{"formula": "orthorhombic Fe3CoNi2Zn2N2", "sg": "Fmmm", "xc": "r2SCAN+rVV10", "net spin moment [μB per atom]": 0.9}
{"formula": "cubic Hf4CN3", "sg": "Pm-3m", "xc": "MS0", "V/N [Å³ per atom]": 12}
{"formula": "hexagonal MgCl2", "sg": "P6_3mc", "xc": "r2SCAN+D3(BJ)", "V/N [Å³ per atom]": 22, "measured": "MgCl2 (P-3m1): volume 22.68 Å³/atom (diffraction)"}
{"formula": "tetragonal Sc6HfZrCu4", "sg": "I4/mmm", "xc": "SG4", "V/N [Å³ per atom]": 19}
{"formula": "LuTi2Ga4", "sg": "I4/mmm", "case": "+3.6% uniaxial strain along [001]", "xc": "r2SCAN", "remark": "without LO-TO splitting", "highest phonon wavenumber at q = 0 (without LO–TO splitting) [cm⁻¹]": 288}
{"formula": "cubic CsRbZnSe", "sg": "F-43m", "xc": "r2SCAN+D3(BJ)-ATM", "me* [m0]": 0.36}
{"formula": "Ir4P4Te3S", "sg": "R3", "case": "-1.5% biaxial strain in the (0001) plane", "xc": "HISS", "calculated minimum direct band gap [eV]": 2.697, "E_strained − E_unstrained [meV atom⁻¹]": 8.455, "mean in-plane stress σ∥ (positive = tensile) [GPa]": -5.345}
{"formula": "monoclinic CdSn2ZnO4", "sg": "Pm", "xc": "HSE06", "calculated band gap Eg [eV]": 1.4}
{"formula": "trigonal GeVAsO6", "sg": "P312", "xc": "PBEsol", "remark": "doubtful: the cell is unstable against strain in DFT", "elastic constant C11 [GPa]": 162.8, "elastic constant C12 [GPa]": 217.1, "elastic constant C13 [GPa]": 32.17, "elastic constant C33 [GPa]": 82.24, "elastic constant C44 [GPa]": 32.07}
{"formula": "cubic CaLaPdCu", "sg": "F-43m", "xc": "PET-OMAD-S (machine-learned potential)", "isotropic aggregate VP [km/s]": 3.639, "transverse elastic wave velocity in the polycrystal [km/s]": 1.780, "elastic Debye temperature θD [K]": 211.2}
{"formula": "tetragonal Ti2PtAu", "sg": "P4/mmm", "xc": "r2SCAN", "calculated band gap Eg [eV]": 0.0}
{"formula": "orthorhombic LiGeNO", "sg": "Pmmn", "xc": "PBEsol", "elastic Debye temperature θD [K]": 738.2}
{"formula": "tetragonal Ni5PdCu2", "sg": "I4/mmm", "xc": "HSE12s", "net spin moment [μB per atom]": 0.7}
{"formula": "rhombohedral NaAlS2", "sg": "R-3m", "xc": "HSE06+BSE", "EB of the lowest-lying direct exciton [eV]": 0.432, "RI at 589 nm (incl. excitons)": 2.462}
{"formula": "LiNbO3-type ZnSnO3", "sg": "R3c", "case": "+1% biaxial strain in the (11-20) plane", "xc": "HSE06", "calculated band gap Eg [eV]": 3.0, "measured": "unstrained ZnSnO3 (R3c): band gap 3.4 eV"}
{"formula": "tetragonal Ta2InAl", "sg": "I-4m2", "xc": "PBEsol", "elastic constant C13 [GPa]": 103.8, "elastic constant C33 [GPa]": 270.8, "elastic constant C44 [GPa]": 71.10, "Drude plasma energy ħω_p averaged over directions [eV]": 4.275, "ab-plane unscreened plasma frequency [eV]": 3.494, "free-carrier plasma energy in the c direction [eV]": 5.516}
{"formula": "hexagonal Rb4Na2AsP", "sg": "P-6m2", "xc": "r2SCAN", "softest optical mode frequency at q = 0 (negative if unstable) [cm⁻¹]": 47.26}
{"formula": "tetragonal CuAgCoBr4", "sg": "I-4", "case": "uniaxial ε_[110] = +3%, ε⊥ = 0", "xc": "CHGNet 0.3.0 (machine-learned potential)", "remark": "without LO-TO splitting", "highest phonon wavenumber at q = 0 (without LO–TO splitting) [cm⁻¹]": 162}
{"formula": "orthorhombic Mg2HgZnTe4", "sg": "Pmm2", "case": "(100)-plane biaxial strain: +1.6%", "xc": "r2SCAN+D3(BJ)", "softest optical mode frequency at q = 0 (negative if unstable) [cm⁻¹]": 26.40}
{"formula": "Hf2WSe2Te4", "sg": "P3m1", "xc": "HSE06", "remark": "doubtful: it includes the strain energy of another functional's geometry", "ΔEf [eV atom⁻¹]": -0.8}
{"formula": "triclinic Rb3LuBr4Cl2", "sg": "P-1", "xc": "HISS", "bulk modulus K [GPa]": 13}
{"formula": "Al2Ir", "sg": "Pmmm", "xc": "BEEF-vdW", "N(E) within ~0.2 eV of EF [states/eV per atom]": 0.330}
{"formula": "CaCdLaAg", "sg": "P4mm", "xc": "HSE06", "remark": "without LO-TO splitting", "highest phonon wavenumber at q = 0 (without LO–TO splitting) [cm⁻¹]": 156}
{"formula": "B19 MoRh", "xc": "optPBE-vdW", "N(E) within ~0.2 eV of EF [states/eV per atom]": 0.826, "average vF [10⁵ m/s]": 4.853}
{"formula": "rhombohedral Lu2InS", "sg": "R-3m", "xc": "r2SCAN+rVV10", "V/N [Å³ per atom]": 23}
{"formula": "tetragonal SrLa2Cu", "sg": "P4mm", "xc": "SG4", "remark": "without LO-TO splitting", "highest phonon wavenumber at q = 0 (without LO–TO splitting) [cm⁻¹]": 119}
{"formula": "M'-YTaO4", "sg": "P2/c", "case": "(100)-plane biaxial strain: +1%", "xc": "r2SCAN", "remark": "without LO-TO splitting", "highest phonon wavenumber at q = 0 (without LO–TO splitting) [cm⁻¹]": 813, "measured": "unstrained YTaO4 (M' (modified monoclinic), P2/c): highest zone-centre phonon 818 cm⁻¹ (powder, Raman-active modes only, Raman spectroscopy)"}
{"formula": "zircon-type ScVO4", "sg": "I4_1/amd", "case": "pressurized to 2 GPa", "xc": "PBEsol", "calculated band gap Eg [eV]": 2.6, "measured": "ScVO4 (I41/amd) at ambient pressure: optical gap 3.49 eV (77 K, lowest band of the luminescence excitation spectrum)"}
{"formula": "rhombohedral SrThCl6", "sg": "R-3", "xc": "WC", "calculated band gap Eg [eV]": 4.7}
{"formula": "Ba4FeCoO6", "sg": "C2/m", "xc": "r2SCAN", "ΔEf [eV atom⁻¹]": -2.3}
{"formula": "tetragonal Y4Au3Zn", "sg": "P4/mmm", "xc": "vdW-DF2", "N(E) within ~0.2 eV of EF [states/eV per atom]": 0.646}
{"formula": "HfPtSi", "sg": "Imm2", "xc": "rSCAN", "remark": "doubtful: it includes the strain energy of another functional's geometry", "ΔEf [eV atom⁻¹]": -1.1}